Calculations on rhombohedral In5N4P in R3m, No. 160 with GFN1-xTB (tight binding) yield a volume of 19 Å³ per atom. In the lab, Ba2O4Sn (I4/mmm) shows a volume of 16.17 Å³/atom (diffraction). With DFT (r2SCAN), we obtain for Ruddlesden-Popper Ba2O4Sn a volume of 16 Å³ per atom. Calculations on vacancy-ordered double perovskite Cs2ZrBr6 in Fm-3m with MS-PBEl yield a volume of 42 Å³ per atom. With DFT (r2SCAN), we obtain for HfAl5 in Cmmm (+2% uniaxial strain along [001]) a volume of 17 Å³ per atom. Calculations on WHf3S8 in P-6m2 with rVV10 yield a volume of 22 Å³ per atom. Calculations on zinc-blende BeS in F-43m (+1% biaxial strain in the (111) plane) with r2SCAN+D3(BJ) yield a volume of 15 Å³ per atom. When FH4N (P63mc) at ambient pressure is measured, the volume is 10.17 Å³/atom (diffraction). With DFT-PBEsol, we obtain for hexagonal FH4N in P6_3mc, No. 186 (at 12 GPa) a volume of 7 Å³ per atom. Calculations on orthorhombic Mo5Ti in Cmmm, No. 65 with DFT-PBEsol yield a volume of 15 Å³ per atom. Calculations on rhombohedral MgS4SeZn4 in R3m, No. 160 (+3% biaxial strain in the (0001) plane) with DFT-PBEsol yield a volume of 21 Å³ per atom. With EAM (force field), we obtain for B2 TiAl in Pm-3m a volume of 18 Å³ per atom. Calculations on trigonal BaCu2MgP2 in P-3m1, No. 164 with PET-MAD-S 1.6 (machine-learned potential) yield a volume of 19 Å³ per atom. Experiment gives BP (F-43m) a volume of 11.68 Å³/atom (diffraction). With PET-OMAD-S+D3(BJ) (machine-learned potential), we obtain for wurtzite BP a volume of 11 Å³ per atom. Calculations on triclinic Cd2MgTe5Zn2 in P1, No. 1 with PET-OMat-S (machine-learned potential) yield a volume of 33 Å³ per atom. Calculations on triclinic BiInO8Ta2 in P-1, No. 2 (+0.8% biaxial strain in the (001) plane) with DFT (r2SCAN) yield a volume of 13 Å³ per atom. With rVV10, we obtain for monoclinic Cl6LiRe in C2/m, No. 12 a volume of 23 Å³ per atom. Calculations on PbCdSn2Se4 in Pmmm with DFT-PBEsol yield a volume of 26 Å³ per atom. With DFT-PBEsol, we obtain for HgCd5Se2Te4 in P3m1 a volume of 32 Å³ per atom. With DFT (r2SCAN), we obtain for BaAgAsSe3 in P21/m a volume of 26 Å³ per atom. With DFT (r2SCAN), we obtain for rhombohedral MnOSc2 in R3m, No. 160 a volume of 15 Å³ per atom. When unstrained BNi (Cmcm) is measured, the volume is 8.02 Å³/atom (diffraction). With TM, we obtain for CrB-type BNi (-3% uniaxial strain along [010]) a volume of 8 Å³ per atom. With BLYP, we obtain for Sr2H3Br in P-3m1 a volume of 19 Å³ per atom. With DFT (r2SCAN), we obtain for orthorhombic As2Ga3InSb2 in Amm2, No. 38 (at 2 GPa) a volume of 26 Å³ per atom. With DFT-PBEsol, we obtain for tetragonal AsBaHHg in P4/nmm, No. 129 (-0.5% biaxial strain in the (001) plane) a volume of 22 Å³ per atom. With DFT (r2SCAN), we obtain for Ti2RuSi2 in P4/mbm a volume of 15 Å³ per atom.